Calculated properties

[PBEsol] cubic AlRu4Ge3 in Im-3m: volume = 13 Å3/atom
[PBEsol] orthorhombic Zn2N in Pnnm: incompressibility = 125 GPa
[r2SCAN] tetragonal Rh6TaV in P4/mmm: volume = 14 Å3/atom
[r2SCAN] tetragonal Al2InBN4 in P-42m, (001) plane strained biaxially by +1%: volume = 10 Å3/atom
[PET-MAD-S 1.6 (machine-learned potential)] tetragonal Pb4S3Se in I4/mmm: volume = 27 Å3/atom
[DSH] hexagonal MoWTe4 in P-6m2: calculated band gap Eg = 1.3 eV
[GFN1-xTB (tight binding)] AgBr3 in R-3m: lowest ω_opt(Γ) (< 0 if imaginary) = 60.17 cm⁻¹
[HSE06] trigonal SnNbSeTe3 in P3m1: density of states within about 0.2 eV of the Fermi energy = 0.697 states/eV per atom
[BEEF-vdW] hexagonal Ni3Ge in P63/mmc: density of states within about 0.2 eV of the Fermi energy = 0.686 states/eV per atom
[MACE-MPA-0 (machine-learned potential)] monoclinic Ti2HfMg3N6 in C2/m: volume = 10 Å3/atom
[WC] cubic Al2Y6O in Fm-3m: calculated band gap Eg = 0.0 eV
[HSE06] CsNa2LaCl6 in R3 (remark: doubtful): hole effective mass (harmonic mean over directions) = 2.865 m_e
[PBEsol] aluminum: volume = 16 Å3/atom; vs observed: volume = 16.41 Å³/atom (diffraction)
[HSE06] Zn2Al in Fm-3m: calculated band gap Eg = 0.0 eV
[HISS] NbW3MoC5 in P3m1: calculated band gap Eg = 0.0 eV
[LDA] HfZrN2O in I4mm: volume = 17 Å3/atom